Computed values

1. PtPdGeSi (100) surface [No. 31], 7.2 Å film: r2SCAN+rVV10 vacuum work function 4.80 eV
2. Ba₂SrSnHf₄O₁₂ [No. 139]: PBE highest Γ-point phonon frequency of the simulation cell 808.5 1/cm
3. LiBiO₃ (lithium bismuthate) [No. 167]: AM05 mean atomic volume 12.6 Å^3/atom
4. LaYO₃ (lanthanum yttrium oxide) [No. 156], neutral O vacancy defect (12-fold site), 30-atom cell, from the pure elements: PBEsol E_form 6.39 eV
5. Zr₂PtNi (010) surface [No. 11], 4.2 Å film: PBE mean nearest-neighbor separation 2.511 Å, slab thickness d between the centres of the outermost atoms 2.164 Å, shortest interatomic distance 2.469 Å
6. Pt [Fm-3m], neutral Pt vacancy, 27-atom cell, from the pure elements: MEAM (force field) E_form 1.54 eV; vs experiment: Pt (fcc, Fm-3m): vacancy formation energy 1.35 eV
7. theta-alumina (100) surface, 17.0 Å film: HSE06@PBE computed lowest direct band-gap energy E_dir 6.545 eV; vs experiment: bulk Al2O3 (hR10, R-3c): band gap 8.7 eV (ceramic, >99% purity)
8. NiAg₂Al₃ [No. 123]: LDA DOS near E_F (about ±0.2 eV) 0.303 states/eV per atom
9. ordered WSe₁.₅Te₀.₅ [No. 156], substitutional Sb on the Te site, 1 in 4: PBEsol (remark: doubtful: the moment doesn't fit the electron count, so bands are partly filled on this k-mesh) net spin magnetic moment per cell 0.528 μ_B, highest spin moment of any atom 0.086 μ_B
10. FePtNi (112̄0) surface [No. 156], 5.3 Å film: SevenNet-l3i5 (machine-learned potential) surface energy γ 1.44 J/m2
11. β-germanium nitride [No. 176], substitutional S on the N site (site 2 of 2), 12.5% S: RPBE computed maximum bandgap in the neighbourhood of the Fermi energy 0.474 eV, computed ε(lowest unoccupied) − ε(highest occupied) 0.000 eV
12. SrCd [Pm-3m]: LDA mean atomic volume 29.2 Å^3/atom; vs experiment: volume 32.07 Å³/atom (diffraction)
13. YInAl₂O₆ [No. 146]: PBEsol computed energy gap 3.37 eV
14. Mg2SiGeO6 [R3]: PBEsol (remark: doubtful: it includes the strain energy of another functional's geometry) ΔE_mix vs. R3̄ MgGeO₃ and R3̄ MgSiO₃ 5.202 meV/atom
15. ScIn₃Te₄ (100) surface [No. 121], 8.3 Å film: PBE computed energy gap 0.60 eV
16. WHfO₄ [No. 47]: PBEsol DOS near E_F (about ±0.4 eV) 0.489 states/eV per atom
17. SrCaSTe [R3m], (11-20) surface, 11.0 Å film: HSE06 CBM depth below vacuum 2.27 eV
18. Cd3ZnSe4 [P-43m], Ga substituting for Zn, 1 in 4: r2SCAN energy of substitution 1.19 eV
19. Sc₃CoC₄ (100) surface [No. 71], 5.1 Å film: LDA vacuum work function 4.07 eV
20. rock salt silver chloride (001) surface [No. 225], 10.9 Å film: r2SCAN mean nearest-neighbor separation 2.741 Å, slab thickness d between the centres of the outermost atoms 8.491 Å, shortest interatomic distance 2.714 Å
21. 1T-titanium diselenide, sheet, 2 layers: LDA vacuum work function 5.63 eV
22. ordered NiGe₀.₅Si₀.₅ (010) surface [No. 26], 17.2 Å film: PBE surface energy γ 1.88 J/m2
23. ordered WS₀.₅Se₁.₅ [No. 156], neutral Se vacancy defect (site 2 of 3), 24-atom cell: PBE+D3(BJ) average outward movement of the atoms coordinating the defect site -0.077 Å, displacement d_max of the most displaced host atom 0.097 Å
24. ordered Sr₀.₅Ca₀.₅Zn₂P₂ (010) surface [No. 12], 6.0 Å film: PW91 VBM depth below vacuum 3.82 eV
25. Ga₂AlN₂P [No. 156], neutral Ga vacancy defect (site 1 of 4), 36-atom cell, from the pure elements: SevenNet-0 (machine-learned potential) E_form -1.19 eV
26. HfMoN₂ [No. 187], neutral N vacancy defect (next to 3 Hf and 2 Mo), 32-atom cell, from the pure elements: SCAN (remark: doubtful: it includes the strain energy of another functional's geometry) E_form 2.10 eV
27. BAl₃N₄ [No. 6]: PBEsol mean electronic dielectric constant ε_∞ 4.785, direction-averaged n(0) 2.187
28. KEuAu₂Al₂ (010) surface [No. 8], 9.7 Å film: PBE vacuum work function 3.18 eV
29. CoTe₂ (cobalt ditelluride) [No. 164], sheet, 1 layer: LDA (remark: doubtful: it includes the strain energy of another functional's geometry) formation energy from the elements -0.03 eV atom⁻¹
30. hexagonal Na3P [P63/mmc], Si substituting for P, 1 in 6: PBEsol energy of substitution 2.28 eV
31. BiS₂ (bismuth disulfide) [No. 12], (001)-oriented surface, 13.2 Å film: PBE0@PBE computed lowest direct band-gap energy E_dir 2.740 eV
32. HfTe₂ (hafnium ditelluride) [No. 227], (001)-oriented surface, 8.4 Å film: PBEsol surface energy γ 0.47 J/m2